Simulation summary

LAK predicts that NiPS3 in C2/m (remark: in its own antiferromagnetic order) has a net moment of 0.00 μB/atom. In the lab, InN (P63mc) shows a band gap of 0.7 eV (photoluminescence). r2SCAN+D3 predicts that wurtzite indium nitride has a theoretical band gap of 0.09 eV. HLE17 predicts that tetragonal magnesium hydride (with r2SCAN cell and atomic positions) has a theoretical least direct gap of 6.15 eV. Measurements on KBr (Fm-3m) find a formation enthalpy of -394 kJ/mol, or -2.04 eV/atom (298 K). HSE06 gives rock-salt potassium bromide in Fm-3m, No. 225 an energy of formation of -1.89 eV/atom. vdW-DF3-opt2 predicts that Heusler Ru2MnGa in Fm-3m, No. 225 has an energy of formation of -0.22 eV/atom. PBE gives CdI2-type zirconium diselenide (remark: without LO-TO splitting) a top optical phonon of 241 cm-1. Experiment gives RuP4 (P-1) a band gap of 0.64 eV (h, triclinic, powder, 400 to 550 K, thermal gap, twice the resistivity activation energy, resistivity vs temperature). HSE06 predicts that β-ruthenium tetraphosphide in P-1, No. 2 has a theoretical least direct gap of 2.18 eV. When TlBiS2 (R-3m) is measured, a = 4.15 Å (rhombohedral). BLYP predicts that thallium bismuth sulfide (TlBiS2) in R-3m, No. 166 has a lattice constant a of 4.259 Å and a lattice constant c of 22.881 Å. B3LYP gives lanthanum ferrite perovskite in Pnma, No. 62 (cell and ions relaxed in r2SCAN+U) a theoretical least direct gap of 3.57 eV. Experiment gives RhSi (P213) a formation enthalpy of -122.17 kJ/mol. OFR2 predicts that rhodium silicide (RhSi) in P2_1/c, No. 14 has an energy of formation of -0.77 eV/atom. Measurements on GaBO3 (R-3c) find a volume of 8.53 Å³/atom (100 K, diffraction). HSE06 gives calcite-type gallium borate a volume of 8.6 Å³/atom. In the lab, Sn2P2S6 (Pc) shows a volume of 22.86 Å³/atom (diffraction). BLYP predicts that tin thiohypodiphosphate (Sn2P2S6) in Pc, No. 7 (remark: it relaxed far from the starting structure) has a volume of 51.7 Å³/atom.